| Formula | Space group | Case | observed | Method | Remark | Result |
|---|---|---|---|---|---|---|
| Pt$_{2}$CuAl | I4/mmm, No. 139 | - | - | PET-MAD-S 1.6 (machine-learned potential) | without LO-TO splitting | ω$_{max}$(Γ) 267 1/cm |
| InTaTe$_{4}$ | P2/c, No. 13 | - | - | r2SCAN meta-GGA | - | electronic density of states near the Fermi level (within about 0.4 eV) 0.382 states/eV per atom |
| lutetium tantalate | P2/c, No. 13 | - | - | DFT (PBEsol) | - | minimum optical phonon frequency ω$_{min}$ at the Γ point (imaginary modes negative) 99.46 1/cm |
| Ag2CdTiTe4 | I-42m | - | - | revTPSS | doubtful: it includes the strain energy of another functional's geometry | ΔH$_{f}$ -0.20 eV per atom |
| SrMg$_{2}$AsP | P3m1, No. 156 | superlattice, 1/1 stacking | - | DFT (PBEsol) | - | CBM effective mass 0.37 m_0 |
| ZrHf$_{2}$SSe$_{5}$ | P3m1, No. 156 | lattice fixed to that of ZrPt$_{2}$SSe$_{5}$ | - | r2SCAN+D3(BJ) | without LO-TO splitting | ω$_{max}$(Γ) 322 1/cm |
| epsilon-Au$_{3}$In | - | (001) plane strained biaxially by +1.5% | unstrained Au3In (Pmmn): volume = 17.98 Å³/atom (diffraction) | r2SCAN+SOC | - | volume 18.4 Å³ per atom |
| zinc-blende Si$_{0.5}$Ge$_{0.5}$ | - | (111) plane strained biaxially by +2.4% | - | GFN1-xTB (tight binding) | - | E$_{strained}$ − E$_{unstrained}$ 12.21 meV/atom; mean in-plane stress σ$_{∥}$ (positive = tensile) 3.369 GPa |